With rev-vdW-DF2, we obtain for GeBi3SbSe7 in P3m1 an energy of formation of -0.3 eV per atom.
With r2SCAN, we obtain for trigonal In₄GaAlN₆ in P3m1 (remark: doubtful: it includes the strain energy of another functional's geometry) an energy of formation of -0.3 eV per atom.
With PBE, we obtain for rhombohedral ordered YSc₀.₅Al₀.₅N₂ in R3̄m an energy of formation of -1.5 eV per atom.
With PET-MAD-S 1.6 (machine-learned potential), we obtain for Ga2AsSb in P3m1 an energy of formation of -0.3 eV per atom.
With MACE-MPA-0+D3(BJ) (machine-learned potential), we obtain for rhombohedral ScAl₅N₆ in R32 an energy of formation of -1.5 eV per atom.
As measured, NiPt (P4/mmm) has a formation enthalpy of -19 kJ/mol (298 K, calorimetry). Calculations on cubic NiPt in Pm3̄m with SevenNet-l3i5 (machine-learned potential) yield an energy of formation of 0.0 eV per atom.
Calculations on Zr4ZnAlC2 in P-6m2 with PET-OMat-S (machine-learned potential) yield an energy of formation of -0.6 eV per atom.
Calculations on T′-La₂CuO₄ with PBEsol yield an energy of formation of -2.7 eV per atom.
Calculations on tetragonal LuNaSSe in I4₁md with r2SCAN yield an energy of formation of -2.0 eV per atom.
With LDA, we obtain for orthorhombic Zr₂MoRu₃Si₃ in Amm2 an energy of formation of -0.8 eV per atom.
Calculations on Ga2InAs2Sb in Cm with PBE yield an energy of formation of -0.2 eV per atom.
With PBEsol, we obtain for tetragonal Ba₂VNiO₆ in P4/mmm (remark: doubtful: it includes the strain energy of another functional's geometry) an energy of formation of -2.2 eV per atom.
Calculations on RuPdNiSi6 in Imm2 with optB88-vdW yield an energy of formation of -0.2 eV per atom.
With optB86b-vdW, we obtain for Pb2BiNbO6 in P4/mmm (remark: doubtful: it includes the strain energy of another functional's geometry) an energy of formation of -1.6 eV per atom.
With PBEsol, we obtain for Sr2ZrSnO6 in Amm2 (remark: doubtful: it includes the strain energy of another functional's geometry) an energy of formation of -2.8 eV per atom.
With MACE-MPA-0 (machine-learned potential), we obtain for zinc-blende SiGe in F-43m an energy of formation of 0.0 eV per atom.